Si3CO8 (Cmmm) by revPBE+D3(BJ) → computed direct gap Eg,dir 2.068 eV
monoclinic ZrO2 (P21/c), at 7.5 GPa by PW91 → computed direct gap Eg,dir 3.833 eV; vs measured: ZrO2 (monoclinic, P21/c) at ambient pressure: smallest direct gap 5.3 eV (electron energy loss spectroscopy)
SnSi2O6 (C2), at the lattice parameters of GeSi2O6 by HSE03 → computed direct gap Eg,dir 5.164 eV
cubic CsSnBr3 (Pm-3m), +2.4% biaxial strain in the (111) plane by DFT-HSE06 → computed direct gap Eg,dir 0.597 eV